DFT results

Within r2SCAN+D3(BJ)+SOC, Ge2 Si2 V1 W1 [No. 12] is found to have an atomic volume of 13.6 Å³/atom.
Within PET-OMat-S (machine-learned potential), As1 Bi1 Hg1 [No. 160] (remark: doubtful: it relaxed to a cell whose proportions differ from the given one's by over 8%) is found to have an atomic volume of 32.2 Å³/atom.
Within DFT-LDA, Ti4C2PSe [P-6m2] is found to have an atomic volume of 12.3 Å³/atom.
Ba1 In2 Pt2 [No. 139] was studied in r2SCAN+SOC, where its atomic volume equals 24.2 Å³/atom.
Within DFT (PBEsol), Cs2H2TeSe [P1] is found to have an atomic volume of 35.3 Å³/atom.
Within PET-OMAD-S (machine-learned potential), Cu1 Na2 S4 Sb1 [No. 121] is found to have an atomic volume of 24.0 Å³/atom.
Within HISS, Rh1 Sb1 [No. 194] is found to have an atomic volume of 18.6 Å³/atom. When Rh1 Sb1 (Pnma) is measured, the volume is 18.23 Å³/atom (diffraction).
Within hybrid DFT (HSE06), In2 N1 Ti6 [No. 225] is found to have an atomic volume of 15.9 Å³/atom.
Within DFT (r2SCAN), Mg4SnS3Se2 [Imm2] is found to have an atomic volume of 20.3 Å³/atom.
BaZrN2 [P4/nmm] (at 12 GPa) was studied in DFT (r2SCAN), where its atomic volume equals 16.6 Å³/atom.
Al3 Cu1 Nb1 Ta1 [No. 160] (under uniaxial strain of +2% in the [1-100] direction) was studied in HISS, where its atomic volume equals 15.0 Å³/atom.
Ga2InN2As [P3m1] was studied in DFT-LDA, where its atomic volume equals 15.8 Å³/atom.
Ge5 O3 Zr1 [No. 157] was studied in SevenNet-0 (machine-learned potential) (remark: doubtful: it relaxed to a cell whose proportions differ from the given one's by over 8%), where its atomic volume equals 16.0 Å³/atom.
Ge3 Si1 [No. 51] (+1.5% equibiaxial strain in (010)) was studied in PET-MAD-S 1.6 (machine-learned potential), where its atomic volume equals 22.6 Å³/atom.
Pt (platinum) [No. 225] (under uniaxial strain of +1% in the [001] direction) was studied in SCAN, where its atomic volume equals 14.8 Å³/atom. In experiments on unstrained Pt (Fm-3m), the volume is 15.08 Å³/atom (diffraction).
Within PET-OMAD-S (machine-learned potential), NaPt2Se3 [R-3m] is found to have an atomic volume of 22.4 Å³/atom.
RuNO2F6 [Cmmm] (at 4.5 GPa) was studied in HSE06+D3(BJ), where its atomic volume equals 11.5 Å³/atom.
ZrGeO4 (zirconium orthogermanate) [No. 65] (-0.8% equibiaxial strain in (010)) was studied in hybrid DFT (HSE06), where its atomic volume equals 10.9 Å³/atom. Experimentally, unstrained ZrGeO4 (I41/a) has a volume of 10.41 Å³/atom (diffraction).
Within MACE-MPA-0 (machine-learned potential), Br5 Cd1 Cl1 Rb1 Y1 [No. 1] (under uniaxial strain of +2% in the [001] direction) is found to have an atomic volume of 40.4 Å³/atom.
As3 Sc6 Se2 Te1 [No. 12] was studied in TM, where its atomic volume equals 21.0 Å³/atom.
ScSi2 (scandium disilicide) [No. 141] was studied in WC, where its atomic volume equals 17.1 Å³/atom. Experiment gives ScSi2 (P6/mmm) a volume of 14.97 Å³/atom (diffraction).
Within DFT (r2SCAN), CoSbS (cobalt sulfoantimonide) [No. 29] is found to have an atomic volume of 16.6 Å³/atom. Measurements on CoSbS (Pmn21) find a volume of 17.15 Å³/atom (diffraction).
Fe3 Ga1 Si2 [No. 191] (-0.8% equibiaxial strain in (0001)) was studied in DFT (PBEsol), where its atomic volume equals 12.9 Å³/atom.
Cu6 Sc1 Y1 [No. 123] was studied in revTPSS, where its atomic volume equals 14.6 Å³/atom.
Co2 Ge2 Y1 [No. 139] was studied in AM05, where its atomic volume equals 15.4 Å³/atom.
Within HSE03+SOC, Ba1 Ge2 Pt1 Zn1 [No. 119] is found to have an atomic volume of 21.4 Å³/atom.
Within hybrid DFT (HSE06), Hf2GaN [R3m] (at 5 GPa) is found to have an atomic volume of 15.1 Å³/atom.
Within PET-OMat-S (machine-learned potential), Cd1 Mg1 S4 Zn2 [No. 8] (+2.4% equibiaxial strain in (001)) is found to have an atomic volume of 22.8 Å³/atom.
Ag1 Hf1 Zr1 [No. 129] was studied in hybrid DFT (HSE06), where its atomic volume equals 21.1 Å³/atom.
Ru7 Ti1 [No. 35] was studied in DFT (PBEsol), where its atomic volume equals 13.5 Å³/atom.
Al1 Sn1 Te3 [No. 162] (-1% equibiaxial strain in (0001)) was studied in DFT-LDA, where its atomic volume equals 30.1 Å³/atom.
Mg3 Se4 Zn1 [No. 38] (+1% equibiaxial strain in (010)) was studied in CHGNet 0.3.0 (machine-learned potential), where its atomic volume equals 27.4 Å³/atom.